{"formula": "1T-TiSe2", "sg": "P-3m1", "xc": "r2SCAN+D3", "volume [Å³ per atom]": 22, "experiment": "volume 21.60 Å³/atom (diffraction)"}
{"formula": "Ba3ZnSb2O9", "sg": "P63/mmc", "xc": "r2SCANh", "calculated least direct gap [eV]": 4.09}
{"formula": "orthorhombic BaMgF4", "sg": "No. 36", "xc": "HSE06+D3", "calculated least direct gap [eV]": 9.43, "experiment": "optical gap 9.5 eV (absorption onset from transmission and excitation spectra)"}
{"formula": "Nd2Ti2O7", "sg": "P21", "xc": "r2SCAN+D3", "static dielectric constant": 36, "experiment": "static permittivity 36 (ceramic, microwave frequency)"}
{"formula": "monoclinic CaAl4O7", "sg": "No. 15", "xc": "revTPSS", "volume [Å³ per atom]": 13, "experiment": "volume 12.40 Å³/atom (diffraction)"}
{"formula": "C15 LaIr2", "xc": "MS2", "lattice constant a [Å]": 7.632, "experiment": "a = 7.686 Å (C15 Cu2Mg type)"}
{"formula": "hexagonal Nd3Ni13B2", "sg": "No. 191", "xc": "r2SCAN+rVV10", "remark": "in its own antiferromagnetic order; 4f moments left out", "magnetic moment [μB per atom]": 0.0, "experiment": "Nd3Ni13B2 (phase not stated): saturation moment per atom 0.381 μB (4.2 K, at 9 T)"}
{"formula": "defect chalcopyrite CdIn2Te4", "sg": "No. 82", "xc": "r2SCAN meta-GGA", "formation energy [eV per atom]": -0.5}
{"formula": "CsMnBr3", "sg": "P63/mmc", "xc": "BLYP", "volume [Å³ per atom]": 38, "experiment": "volume 32.76 Å³/atom (diffraction)"}
{"formula": "tolbachite (CuCl2)", "xc": "HSE06+D3", "lattice constant a [Å]": 6.798, "lattice constant b [Å]": 3.289, "lattice constant c [Å]": 6.514, "cell angle β [degrees]": 119.43, "experiment": "a = 6.799, b = 3.294, c = 6.772 Å (monoclinic layered, 2.55 K, neutron powder diffraction, on the paper's own axes)"}
{"formula": "tetragonal KO2", "sg": "I4/mmm", "xc": "r2SCANh", "calculated band gap [eV]": 1.3}
{"formula": "diaspore (AlO(OH))", "sg": "No. 62", "xc": "DFT (PBEsol)", "volume [Å³ per atom]": 7, "experiment": "volume 7.37 Å³/atom (diffraction)"}
{"formula": "tetragonal Tl2TeBr6", "sg": "No. 128", "xc": "vdW-DF3-opt2", "formation energy [eV per atom]": -0.6}
{"formula": "monoclinic ZrSe3", "sg": "No. 11", "xc": "rVV10", "lattice constant a [Å]": 5.510, "lattice constant b [Å]": 3.810, "lattice constant c [Å]": 9.567, "cell angle β [degrees]": 97.09, "experiment": "a = 5.415, b = 3.753 Å (monoclinic quasi-1D ZrSe3, 300 K, powder XRD, on the paper's own axes)"}
{"formula": "cubic Laves phase CaAl2", "xc": "PBE+D3", "lattice constant a [Å]": 7.900, "experiment": "a = 8.04 Å (C15 (Cu2Mg type), diffraction)"}
{"formula": "cubic KCoF3", "xc": "PBE+D3", "calculated least direct gap [eV]": 0.69}
{"formula": "orthorhombic YF3", "xc": "MS2", "calculated least direct gap [eV]": 8.40}
{"formula": "cubic HfRh3", "sg": "No. 221", "xc": "HSE06+D3", "formation energy [eV per atom]": -1.0}
{"formula": "wolframite NiWO4", "xc": "B3LYP", "highest phonon at Γ with LO-TO splitting [cm⁻¹]": 895}
{"formula": "tetragonal Cs5P5Se12", "sg": "No. 81", "xc": "r2SCAN0", "calculated band gap [eV]": 3.2, "experiment": "optical gap 2.17 eV (approximate, absorption edge)"}
{"formula": "triclinic Rb2In2(Te4O10)(TeO3)2", "sg": "No. 2", "xc": "vdW-DF2", "lattice constant a [Å]": 5.931, "lattice constant b [Å]": 7.784, "lattice constant c [Å]": 11.495, "cell angle α [degrees]": 80.73, "cell angle β [degrees]": 89.28, "cell angle γ [degrees]": 68.93}
{"formula": "Cr2(SO4)3", "sg": "R-3", "xc": "vdW-DF3-opt2", "remark": "in its own antiferromagnetic order", "magnetic moment [μB per atom]": 0.0}
{"formula": "cubic Lu2O3", "sg": "No. 206", "xc": "PBE+D3", "lattice constant a [Å]": 10.382, "experiment": "a = 10.39 Å (D5_3 (bixbyite type), diffraction)"}
{"formula": "Ni3Sn4", "sg": "C2/m", "xc": "B3LYP", "isotropic shear modulus [GPa]": 40.8, "isotropic Young's modulus [GPa]": 107, "isotropic Poisson's ratio": 0.307, "elastic constant C11 [GPa]": 165, "elastic constant C12 [GPa]": 61.3, "elastic constant C13 [GPa]": 54.5, "experiment": "shear modulus 45 GPa, Young's modulus 135.3 GPa, Poisson's ratio 0.33 (monoclinic)"}
{"formula": "chalcopyrite ZnSnP2", "sg": "No. 122", "xc": "optB86b-vdW", "isotropic shear modulus [GPa]": 39.0, "isotropic Young's modulus [GPa]": 98.3, "isotropic Poisson's ratio": 0.261, "elastic constant C11 [GPa]": 103, "elastic constant C12 [GPa]": 51.9, "elastic constant C13 [GPa]": 51.2}
{"formula": "hexagonal Mo5Ge3", "sg": "No. 193", "xc": "r2SCAN+D3", "spin moment of Mo [μB]": 0.06}
{"formula": "orthorhombic SmBiW2O9", "sg": "No. 62", "xc": "r2SCANh", "lattice constant a [Å]": 32.357, "lattice constant b [Å]": 5.655, "lattice constant c [Å]": 4.002, "experiment": "a = 32.38, b = 5.664, c = 3.996 Å (293 K, diffraction, on the paper's own axes)"}
{"formula": "orthorhombic La4FeSb2Se10", "sg": "No. 57", "xc": "HSE06 hybrid DFT", "remark": "in its own antiferromagnetic order", "magnetic moment [μB per atom]": 0.0}
{"formula": "CdCl2-type CoCl2", "sg": "No. 166", "xc": "DFT (PBE)", "calculated least direct gap [eV]": 0.43, "experiment": "optical gap 3.35 eV (single crystal, charge-transfer absorption edge)"}
{"formula": "Ti4O7", "sg": "P-1", "xc": "vdW-DF3-opt2", "lattice constant a [Å]": 5.579, "lattice constant b [Å]": 6.888, "lattice constant c [Å]": 7.118, "cell angle α [degrees]": 64.21, "cell angle β [degrees]": 71.31, "cell angle γ [degrees]": 75.32, "experiment": "a = 5.593 Å (X-ray diffraction, on the paper's own axes)"}
{"formula": "orthorhombic LuCoC2", "sg": "No. 38", "xc": "DFT (PBE)", "longitudinal speed of sound [km/s]": 5.74, "transverse speed of sound [km/s]": 3.27, "Debye temperature [K]": 474, "experiment": "Debye temperature 444 K (orthorhombic CeNiC2-type, calorimetric, low temperature specific heat)"}
{"formula": "monoclinic AlVTe2O8", "sg": "No. 14", "case": "on the r2SCAN+rVV10 structure", "xc": "DD-RSH-CAM with spin-orbit coupling", "calculated least direct gap [eV]": 5.10, "experiment": "band gap 2.9 eV (UV-vis diffuse reflectance)"}